First-principles data

formula  space group  experimental value  theory  remark  result
Ce2N2Te  I4/mmm  -  DFT (r2SCAN)  -  E_f -1.79 eV/atom
AgZnNb3O9 (silver zinc niobium oxide)  Cc  -  DFT (r2SCAN)  -  calculated bandgap 1.77 eV
Ca2SnH2 (calcium tin hydride)  I4/mmm  -  DFT (r2SCAN)  -  D_calc 3.51 g/cm³; energy relative to the most stable decomposition products -2 meV atom⁻¹; cohesion energy 3.12 eV/atom; density of states at the Fermi energy 0.11 per eV per atom
Al3BS6  C2  -  DFT (LDA)  -  TDDFT absorption depth at 30.4 nm 285.4 nm; TDDFT absorption depth at 58.4 nm 18.6 nm; TDDFT reflectance at 30.4 nm 0.26 %; TDDFT reflectance at 58.4 nm 11.3 %; α⁻¹(30.4 nm)/α⁻¹(58.4 nm) 15.3
LiCu2  R-3m  -  DFT-PBEsol  -  intrinsic resistivity at 300 K 4.7 μΩ·cm
delafossite CuLaO2  R-3m  volume 18.10 Å³/atom (diffraction)  DFT (r2SCAN)  -  average volume per atom 18.1 Å^3/atom
CsLuCdTe3 (cesium lutetium cadmium telluride)  Cmcm  -  DFT (r2SCAN)  without LO-TO splitting  maximum zone-center phonon frequency (no LO-TO splitting) 170 cm^-1
Sn4Se3I2  P-3m1  -  r2SCAN+rVV10  -  CBM effective mass 0.37 m0
KInS2 (potassium indium sulfide)  R-3m  -  r2SCAN, of the electrons alone, at long wavelengths  -  refr. index 2.242; Δn 0.320
NbAs2S2  R-3m  -  r2SCAN+D3  -  magnetization M 0.00 Bohr magnetons per atom
K5Sb2I  I4/mcm  -  DFT (r2SCAN)  -  CBM effective mass 0.57 m0
Pd-Ag-Au compound Pd2AgAu  I4/mmm  -  anisotropic Eliashberg theory in PBEsol  -  T_c obtained by solving the anisotropic Eliashberg equations 0.0 K
Ac-Au-Hg compound AcAuHg  P-6m2  -  DFT-PBE  -  magnetization M 0.00 Bohr magnetons per atom
hexagonal Fe2P  -  ordered moment 2.2 μB (for Fe, the largest, at the site with five P neighbours, by neutron diffraction), saturation moment per atom 0.9567 μB (hexagonal Fe2P type, magnetisation)  DFT-PBE  -  maximum local moment m_max 2.18 μB; saturation magnetisation μ_0M_s 1.03 T; magnitude of the spin polarization at the Fermi level 67 %; energy by which FM order is favored over the best competing order 13 meV per magnetic atom
Ca-Ag-Zn-Pb compound Ca3Ag2ZnPb3  P-6m2  -  PBEsol, from the Fermi surface  -  mean free-carrier plasma frequency ω_pl 4.22 eV
RbNaCuI3  Cmcm  -  r2SCAN+rVV10  -  average volume per atom 34.0 Å^3/atom
Cs2NaCeCl6 (cesium sodium cerium chloride)  Fm-3m  -  time-dependent LDA  -  position of the main maximum of −Im(1/ε) in TD-DFT 22.3 eV
NaLiTe  Pnma  -  G0W0 with spin-orbit coupling  -  calculated bandgap 3.97 eV
vacancy-ordered double perovskite PdRb2Cl6  Fm-3m  -  r2SCAN+rVV10  -  D_calc 3.47 g/cm³; cohesion energy 3.05 eV/atom
CdBrCl  Pnma  -  r2SCAN+D4  -  magnetization M 0.00 Bohr magnetons per atom
TiOBr  Pmmn  volume 18.77 Å³/atom (diffraction)  HSE06+D3  -  average volume per atom 18.1 Å^3/atom
LaRe4Ge2 (lanthanum rhenium germanide)  P42/mnm  -  DFT (r2SCAN)  -  D_calc 14.16 g/cm³; energy relative to the most stable decomposition products 164 meV atom⁻¹; density of states at the Fermi energy 0.62 per eV per atom
NiGeS  Pmn21  -  DFT (r2SCAN)  -  E_f -0.42 eV/atom
BiAcO2Se  Amm2  -  r2SCAN, for one domain at 0 K  -  abs(d_33) 20.5 pC/N